{"formula": "Ruddlesden-Popper dibarium stannate", "case": "Ni_Sn, substitution level 1/5", "xc": "PBE0", "remark": "doubtful", "calculated widest band gap in the vicinity of the Fermi level [eV]": 3.289}
{"formula": "cesium strontium trifluoride", "sg": "P4/mbm", "case": "neutral Cs_Sr, 40-atom simulation cell", "xc": "HSE06", "calculated widest band gap in the vicinity of the Fermi level [eV]": 6.999, "calculated gap between the highest occupied and lowest unoccupied levels [eV]": 0.643, "net spin magnetization integrated over the cell [Bohr magnetons]": 1, "highest spin magnetic moment among all atomic sites [Bohr magnetons]": 0.210}
{"formula": "Ca2Mn2O2SSe", "sg": "P1", "case": "neutral V_Se, 32-atom simulation cell", "xc": "r2SCAN", "calculated widest band gap in the vicinity of the Fermi level [eV]": 1.778, "calculated gap between the highest occupied and lowest unoccupied levels [eV]": 1.778}
{"formula": "MgZn5SSe5", "sg": "Cm", "case": "Li_Zn (site 1 of 5), substitution level 1/15", "xc": "vdW-DF2", "calculated widest band gap in the vicinity of the Fermi level [eV]": 1.457, "calculated gap between the highest occupied and lowest unoccupied levels [eV]": 0.000}
{"formula": "Te4O9", "sg": "R-3", "case": "Pd_Te (6-fold site), substitution level 1/8", "xc": "DSH", "calculated widest band gap in the vicinity of the Fermi level [eV]": 2.451, "net spin magnetization integrated over the cell [Bohr magnetons]": 2, "highest spin magnetic moment among all atomic sites [Bohr magnetons]": 0.299}
{"formula": "NaInP", "sg": "C2/m", "case": "neutral V_P, 36-atom simulation cell", "xc": "HSE06", "calculated widest band gap in the vicinity of the Fermi level [eV]": 0.442, "calculated gap between the highest occupied and lowest unoccupied levels [eV]": 0.000}
{"formula": "Nb2Co2GaSb", "sg": "I-42d", "xc": "PBE0", "calculated widest band gap in the vicinity of the Fermi level [eV]": 1.931, "calculated gap between the highest occupied and lowest unoccupied levels [eV]": 1.931}
{"formula": "tetragonal strontium molybdate(VI)", "case": "Co_Mo, substitution level 1/8", "xc": "PBEsol", "calculated widest band gap in the vicinity of the Fermi level [eV]": 1.371, "calculated gap between the highest occupied and lowest unoccupied levels [eV]": 0.000}
{"formula": "Ba2Cd2Sb3", "sg": "C2/m", "xc": "r2SCAN", "calculated widest band gap in the vicinity of the Fermi level [eV]": 0.244, "calculated gap between the highest occupied and lowest unoccupied levels [eV]": 0.244}
{"formula": "BaTlO6I", "sg": "P312", "case": "neutral Cu_i, 27-atom simulation cell", "xc": "HSE06", "remark": "doubtful: a label or description may not fit the structure that was computed", "calculated widest band gap in the vicinity of the Fermi level [eV]": 2.326, "calculated gap between the highest occupied and lowest unoccupied levels [eV]": 2.326}
{"formula": "InGa6P7", "sg": "Imm2", "xc": "PBEsol", "calculated widest band gap in the vicinity of the Fermi level [eV]": 1.353, "calculated gap between the highest occupied and lowest unoccupied levels [eV]": 1.353}
{"formula": "ThSe2Cl2", "sg": "C2/m", "case": "Br_Cl, substitution level 1/12", "xc": "r²SCAN+D3(BJ)", "calculated widest band gap in the vicinity of the Fermi level [eV]": 1.401, "calculated gap between the highest occupied and lowest unoccupied levels [eV]": 1.401}
{"formula": "barium manganese niobate", "sg": "P-3m1", "case": "neutral V_O (next to 1 Mn and 1 Nb), 30-atom simulation cell", "xc": "sX-LDA", "remark": "doubtful: the moment doesn't fit the electron count, so bands are partly filled on this k-mesh", "calculated widest band gap in the vicinity of the Fermi level [eV]": 2.349, "calculated gap between the highest occupied and lowest unoccupied levels [eV]": 0.000, "net spin magnetization integrated over the cell [Bohr magnetons]": 8.5, "highest spin magnetic moment among all atomic sites [Bohr magnetons]": 4.668}
{"formula": "MgCdZnSe3", "sg": "P3m1", "case": "Al_Zn (site 2 of 2), substitution level 1/6", "xc": "HSE06", "remark": "doubtful", "calculated widest band gap in the vicinity of the Fermi level [eV]": 1.669, "net spin magnetization integrated over the cell [Bohr magnetons]": 0.000, "highest spin magnetic moment among all atomic sites [Bohr magnetons]": 0.000}
{"formula": "ordered CdS0.5Se0.5", "sg": "P3m1", "case": "neutral S_Cd (next to 4 S), 32-atom simulation cell", "xc": "WC", "calculated widest band gap in the vicinity of the Fermi level [eV]": 0.580, "calculated gap between the highest occupied and lowest unoccupied levels [eV]": 0.580}
{"formula": "Ga2TeSe", "sg": "P3m1", "xc": "r²SCAN+D4", "calculated widest band gap in the vicinity of the Fermi level [eV]": 0.585, "calculated gap between the highest occupied and lowest unoccupied levels [eV]": 0.585, "expt.": "GaTe0.5Se0.5 (alloy, monoclinic, C2/m): band gap 1.8 eV (nanostructure, photoluminescence)"}